Computed values

| formula | symmetry | case | functional | remark | result | experiment |
|---|---|---|---|---|---|---|
| CaTiRhP2 | I-4m2 | - | DFT-PBEsol | - | D(E) averaged from about 0.2 eV below to about 0.2 eV above E_F 0.857 states/eV per atom | - |
| L12 Mn3Ge | Pm-3m | +1.6% biaxial strain in the (111) plane | PBEsol+SOC | - | D(E) averaged from about 0.2 eV below to about 0.2 eV above E_F 1.198 states/eV per atom; maximum local spin moment 2.414 μB; maximum absolute m_orb over all atomic sites 0.014 μB | unstrained Mn3Ge (Pm-3m): ordered moment 0.87 μB (powder, for Mn, saturation magnetisation per Mn) |
| Hf2Pd3Si4 | P-3m1 | - | N12 | - | D(E) averaged from about 0.2 eV below to about 0.2 eV above E_F 0.457 states/eV per atom | - |
| Lu2WMo | P4mm | -3% biaxial strain in the (100) plane | LAK | - | D(E) averaged from about 0.2 eV below to about 0.2 eV above E_F 0.667 states/eV per atom; mean carrier speed at the Fermi energy 3.827 10⁵ m/s | - |
| Lu2MnIr4As3 | P-4m2 | - | DFT-r2SCAN | not the ground state | D(E) averaged from about 0.2 eV below to about 0.2 eV above E_F 0.420 states/eV per atom; degree of spin polarisation around E_F -24.54 %; maximum local spin moment 3.590 μB | - |
| Ni2S | Cmcm | - | DFT-r2SCAN | - | D(E) averaged from about 0.2 eV below to about 0.2 eV above E_F 0.913 states/eV per atom | - |
| Pt5CuP | P4/mmm | +1.5% biaxial strain in the (001) plane, other dimensions held | DFT-HSE06 | - | D(E) averaged from about 0.2 eV below to about 0.2 eV above E_F 0.536 states/eV per atom | - |
| Cu5WSi4 | P4/mmm | - | DFT-HSE06 | doubtful | D(E) averaged from about 0.2 eV below to about 0.2 eV above E_F 0.324 states/eV per atom | - |
| BaZrN2 | R-3m | - | DFT-PBEsol | - | D(E) averaged from about 0.2 eV below to about 0.2 eV above E_F 0.174 states/eV per atom; mean carrier speed at the Fermi energy 2.870 10⁵ m/s; arithmetic mean of the Voigt and Reuss shear moduli 93.74 GPa; Hill-averaged Young's modulus 232.7 GPa; stiffness matrix element C11 275.5 GPa; stiffness matrix element C12 78.79 GPa | - |
| LaLuAsBi | R3m | on the lattice of LaLuSbBi | WC | - | D(E) averaged from about 0.2 eV below to about 0.2 eV above E_F 0.161 states/eV per atom; mean carrier speed at the Fermi energy 5.062 10⁵ m/s | - |
| Lu5Se4O | I4/mmm | - | r2SCAN+D3(BJ) | - | D(E) averaged from about 0.2 eV below to about 0.2 eV above E_F 0.381 states/eV per atom | - |
| U2Rh2Ga | P4/mbm | - | DFT (LDA) | - | D(E) averaged from about 0.2 eV below to about 0.2 eV above E_F 2.154 states/eV per atom; degree of spin polarisation around E_F 38.38 %; maximum local spin moment 0.674 μB | - |